Simulation summary

AM05 run on ScTe (P63/mmc) finished: volume = 24.7 Å³/atom; vs measured: volume 24.71 Å³/atom (293 K, diffraction)
GFN1-xTB (tight binding) run on Al2PAs (P-4m2) finished: volume = 21.4 Å³/atom
GGA-PBEsol run on SiTeO4 (No. 65) finished: volume = 11.0 Å³/atom
GGA-PBE run on Sn3Pb2BaO9 (No. 123) finished: volume = 14.3 Å³/atom
SevenNet-l3i5 (machine-learned potential) run on WMoN2 (Pmc21), -3% biaxial strain in the (100) plane finished: volume = 10.1 Å³/atom
GGA-PBEsol run on CdF2 (P3121) finished: volume = 13.0 Å³/atom; vs measured: CdF2 (Fm-3m): volume 13.03 Å³/atom (diffraction)
GGA-PBE run on YLaO3 (No. 156), +2% biaxial strain in the (0001) plane finished: volume = 15.5 Å³/atom
MEAM (force field) run on Ni2CoFe3 (No. 123), +2% biaxial strain in the (001) plane finished: volume = 11.6 Å³/atom
GGA-PBEsol run on antiperovskite SnCo3C, spins ferromagnetic finished: volume = 11.0 Å³/atom
GGA-PBE run on Os2ReYSi2 (No. 65) finished: volume = 16.5 Å³/atom
LAK run on diamond cubic Sn finished: volume = 38.1 Å³/atom; vs measured: volume 34.19 Å³/atom (diffraction)
GGA-PBEsol run on CuNiCo (No. 156) finished: volume = 10.8 Å³/atom
GGA-PBE run on Nb2LiKO6 (No. 160), -1.6% biaxial strain in the (0001) plane finished: volume = 16.6 Å³/atom
GGA-PBEsol run on Zr2LaNaO6 (No. 123) finished: volume = 13.7 Å³/atom
r2SCAN meta-GGA run on MoW3Si8 (No. 65), -0.5% biaxial strain in the (100) plane finished: volume = 13.3 Å³/atom
GGA-PBE run on CuPt-ordered In2PAs, +2% biaxial strain in the (0001) plane finished: volume = 28.8 Å³/atom
GGA-PBEsol run on NbFeBa2O6 (No. 123), P4/mmm order with 67% unlike pairs finished: volume = 13.1 Å³/atom
r2SCAN meta-GGA run on Zr3Te2S (No. 155), +1.6% biaxial strain in the (0001) plane finished: volume = 22.7 Å³/atom
GGA-PBE run on HfSi2O6 (C2) finished: volume = 16.2 Å³/atom
GGA-PBEsol run on rutile SnO2 (P42/mnm), started as Imma finished: volume = 12.2 Å³/atom; vs measured: volume 11.92 Å³/atom (diffraction)
DFT-LDA run on HgCdAsI (No. 160), -2% biaxial strain in the (0001) plane finished: volume = 30.8 Å³/atom
rigid-ion Morse (force field) run on ZrTi3O8 (P-4m2), +1.2% biaxial strain in the (001) plane finished: volume = 12.4 Å³/atom
PET-MAD-S 1.6 (machine-learned potential) run on CLYC (YLiCs2Cl6), +1% uniaxial strain along [110] finished: volume = 29.0 Å³/atom; vs measured: unstrained YLiCs2Cl6 (Fm-3m): volume 28.82 Å³/atom (diffraction)
GGA-PBE run on NaAgSe (P4/nmm), -1.5% biaxial strain in the (001) plane finished: volume = 22.2 Å³/atom